Calculated properties

r2SCAN+rVV10 gives AlPSe₃ [#148] an enthalpy of formation of -0.38 eV atom⁻¹.
PBE gives V₂NiMnO₇ [#5] (remark: not the ground state) an enthalpy of formation of -1.90 eV atom⁻¹.
LAK predicts that Zr₂Pb₃O₇ [#139] (remark: doubtful: it includes the strain energy of another functional's geometry) has an enthalpy of formation of -2.50 eV atom⁻¹.
RPBE predicts that HfZnO₃ [#8] (remark: doubtful: it includes the strain energy of another functional's geometry) has an enthalpy of formation of -2.38 eV atom⁻¹.
PBE predicts that ZnSiN2 [R3m] (remark: doubtful: it includes the strain energy of another functional's geometry) has an enthalpy of formation of -0.41 eV atom⁻¹.
SevenNet-l3i5 (machine-learned potential) gives Zn₂HgSeTe₂ [#156] an enthalpy of formation of -0.39 eV atom⁻¹.
PET-MAD-S 1.6 (machine-learned potential) gives indium(III) phosphide [#194] an enthalpy of formation of -0.01 eV atom⁻¹. Experimentally, InP (F-43m) has a formation enthalpy of -75 kJ/mol (298 K, thermochemical tables).
PBEsol gives SnTh₂ [#140] an enthalpy of formation of -0.46 eV atom⁻¹.
PET-OMAD-S (machine-learned potential) gives Hf₃Si₃N₈ [#146] an enthalpy of formation of -1.28 eV atom⁻¹.
SevenNet-l3i5 (machine-learned potential) predicts that GaInO₃ [#155] has an enthalpy of formation of -1.65 eV atom⁻¹.
PET-OMat-S (machine-learned potential) gives ZrPtSi4 [Amm2] (remark: doubtful: it relaxed to a cell whose proportions differ from the given one's by over 8%) an enthalpy of formation of -0.28 eV atom⁻¹.
PBE+D3(BJ) gives Pt₂ZrSe₆ [#164] an enthalpy of formation of -0.70 eV atom⁻¹.